With DFT (r2SCAN), we obtain for rhombohedral MgCd4S5 (R3m, No. 160) (-1.2% (11-20) biaxial strain) (remark: without LO-TO splitting) a highest phonon wavenumber at q = 0 (without LO–TO splitting) of 377 cm⁻¹.

With optPBE-vdW, we obtain for KPS (P21/m) (remark: without LO-TO splitting) a highest phonon wavenumber at q = 0 (without LO–TO splitting) of 528 cm⁻¹.

With DFT (PBEsol), we obtain for orthorhombic Ni5Sn (Cmmm, No. 65) (remark: without LO-TO splitting) a highest phonon wavenumber at q = 0 (without LO–TO splitting) of 271 cm⁻¹.

Calculations on orthorhombic FeSeS (Pmn21, No. 31) with PET-OMat-S (machine-learned potential) (remark: without LO-TO splitting) yield a highest phonon wavenumber at q = 0 (without LO–TO splitting) of 399 cm⁻¹.

With DFT (PBEsol), we obtain for hexagonal Zr2WN (P63/mmc, No. 194) (remark: without LO-TO splitting) a highest phonon wavenumber at q = 0 (without LO–TO splitting) of 539 cm⁻¹.

Calculations on AgGaSe2O8 (C2/m) (-3% biaxial strain in the (001) plane) with DFT (r2SCAN) (remark: without LO-TO splitting) yield a highest phonon wavenumber at q = 0 (without LO–TO splitting) of 967 cm⁻¹.

With PET-MAD-S 1.6 (machine-learned potential), we obtain for tetragonal MgZr3 (I4/mmm, No. 139) (-1.5% (001) biaxial strain) (remark: without LO-TO splitting) a highest phonon wavenumber at q = 0 (without LO–TO splitting) of 251 cm⁻¹.

Calculations on tetragonal Au2BrI (P-421m, No. 113) with HSE06+D3(BJ) (remark: doubtful: it relaxed to a cell whose proportions differ from the given one's by over 8%; without LO-TO splitting) yield a highest phonon wavenumber at q = 0 (without LO–TO splitting) of 239 cm⁻¹.

Calculations on trigonal Sr2CN2F2 (P-3m1, No. 164) (+0.5% uniaxial strain parallel to [1-100]) with optB88-vdW (remark: without LO-TO splitting) yield a highest phonon wavenumber at q = 0 (without LO–TO splitting) of 2069 cm⁻¹.

With DFT (PBEsol), we obtain for cubic ZnMgPtSb (F-43m, No. 216) (remark: without LO-TO splitting) a highest phonon wavenumber at q = 0 (without LO–TO splitting) of 212 cm⁻¹.

Calculations on tetragonal scheelite bismuth vanadate (-1.5% (110) biaxial strain) with DFT (r2SCAN) (remark: without LO-TO splitting) yield a highest phonon wavenumber at q = 0 (without LO–TO splitting) of 831 cm⁻¹. Experimentally, unstrained BiVO4 (monoclinic fergusonite-type (scheelite-derived), C2/c) has a highest zone-centre phonon of 830 cm⁻¹ (single crystal, 300 K, Raman spectroscopy).

Calculations on rhombohedral Sr4N2HI (R-3m, No. 166) (lattice parameters set to Ba4N2HI values) with PBE0+SOC (remark: without LO-TO splitting) yield a highest phonon wavenumber at q = 0 (without LO–TO splitting) of 543 cm⁻¹.